Simulation summary

Task: estimate the DFT (PBEsol) result for the (110) surface of tetragonal TiWRuCu (No. 99) (6.6 Å thin film).
Answer: specific surface energy 2.49 J m-2

Q: What does DFT (PBEsol) give for trigonal Ga3Al2InN6 (No. 157)?
A: The volume is 11.6 A^3/atom.

Q: What does DFT (PBEsol) give for tin on the bismuth site (Sn(Bi)) (site 2 of 3) in a sheet of In2SbBi (1 in every 6 substituted)?
A: The ΔE_sub is 0.32 eV.

Q: What does DFT (PBEsol) give for orthorhombic Ca2InN (No. 63)?
A: The E_f is -0.76 eV per atom.

Q: What does DFT-LDA give for a neutral missing phosphorus atom (v(P)) (next to 1 Ga and 3 In) in orthorhombic ordered In0.75Ga0.25P (No. 38) (32-atom simulation cell, with respect to the elemental phases) (remark: doubtful: it includes the strain energy of another functional's geometry)?
A: The defect formation energy is 2.62 eV.

Task: estimate the PET-OMat-S (machine-learned potential) result for K2PdBr4 (P4/mmm).
Answer: E_f -1.31 eV per atom
In the lab, it shows a formation enthalpy of -938.1 kJ/mol, or -1.389 eV/atom (298.15 K, National Bureau of Standards selected thermochemical value).

Task: estimate the HSE06 hybrid DFT result for a sheet of BN (P-6m2) (1 layer).
Answer: theoretical bandgap energy 5.66 eV
As measured, BN (P-6m2) has an optical gap of 5.83 eV (film, 1 layer, UV-vis absorption).

Q: What does DFT (PBEsol) give for the (110) surface of B2 TiFe (12.4 Å thin film) (remark: doubtful)?
A: The E_vac − E_F is 4.50 eV.

Q: What does DFT (PBE) give for the (001) surface of cubic manganese disulphide (No. 205) (8.3 Å thin film)?
A: The specific surface energy is 0.77 J m-2.

Task: estimate the DFT (PBE) result for the (100) surface of monoclinic ordered Sc0.5In0.5N (No. 12) (13.7 Å thin film) (remark: doubtful: it includes the strain energy of another functional's geometry).
Answer: specific surface energy 0.80 J m-2

Q: What does DFT (PBEsol) give for indium on the zinc site (In(Zn)) in tetragonal Cu2ZnHfSe4 (No. 82) (1 in every 4 substituted)?
A: The theoretical largest gap near E_F is 0.600 eV and the theoretical electronic gap between occupied and empty levels is 0.000 eV.

Task: estimate the MACE-MPA-0 (machine-learned potential) result for the (11-20) surface of rhombohedral ordered Cd0.5Zn0.5Te (No. 160) (4.4 Å thin film).
Answer: specific surface energy 0.14 J m-2

Q: What does DFT-LDA give for a neutral missing selenium atom (v(Se)) in a sheet of hafnium(IV) selenide (supercell of 36 atoms) (remark: doubtful)?
A: The net spin magnetic moment per cell is 0.076 Bohr magnetons.

Task: estimate the r2SCAN meta-GGA result for silver on the cadmium site (Ag(Cd)) in zinc-blende cadmium(II) selenide (No. 216) (1 in every 16 substituted).
Answer: cell length a 6.129 Å, average of the 4 shortest interatomic distances from the doping site 2.621 Å and relative change in mean atomic volume -0.664 %

Q: What does WC give for CuAu-ordered Al0.5Ga0.5N?
A: The theoretical bandgap energy is 2.59 eV.

Q: What does DFT (PBE) give for the (001) surface of monoclinic wolframite scandium orthoniobate (10.1 Å thin film)?
A: The ionisation energy is 6.74 eV.

Task: estimate the DFT (PBE) result for rhombohedral sodium metatantalate (No. 148).
Answer: arithmetic mean of the Voigt and Reuss shear moduli 38.69 GPa, VRH-averaged elastic modulus E 99.86 GPa, elastic stiffness coefficient c11 206.9 GPa, elastic stiffness coefficient c12 99.05 GPa, elastic stiffness coefficient c13 25.59 GPa and elastic stiffness coefficient c33 92.13 GPa

Q: What does DFT (PBEsol) give for tetragonal ordered LiBr0.5Cl0.5 (No. 123)?
A: The highest zone-center phonon frequency of the computed cell is 277.3 cm^-1 and the energy relative to the composition-weighted average of LiCl and LiBr in their Fm-3m forms is 15.40 meV/atom.

Task: estimate the DFT-LDA result for the (110) surface of orthorhombic Cd3SeS2 (No. 36) (6.3 Å thin film).
Answer: ionisation energy 6.15 eV

Task: estimate the HSE06@PBE result for a sheet of HfZrSeS5 (Pm) (2 layers) (remark: doubtful).
Answer: ionisation energy 6.12 eV

Task: estimate the DFT (PBEsol) result for the (110) surface of columbium (13.9 Å thin film).
Answer: specific surface energy 2.32 J m-2
In the lab, Nb (Im-3m) shows a mean surface energy of 2.1 J/m² (high temperature, printed temperature unit doubtful).

Q: What does r2SCAN+rVV10 give for a neutral Sn-on-Se antisite (next to 1 Pt and 2 Sn) in a sheet of Sn2ZrPtS4Se4 (36-atom cell) (remark: doubtful)?
A: The ionisation energy is 5.98 eV.

Q: What does HSE06@PBE give for the (11-20) surface of rhombohedral ordered Ge0.5Sn0.5S0.5Te0.5 (No. 160) (4.2 Å thin film)?
A: The theoretical bandgap energy is 1.66 eV.

Q: What does DFT (PBEsol) give for the (100) surface of tetragonal Co2ZrSi2 (No. 139) (7.4 Å thin film)?
A: The E_vac − E_F is 4.60 eV.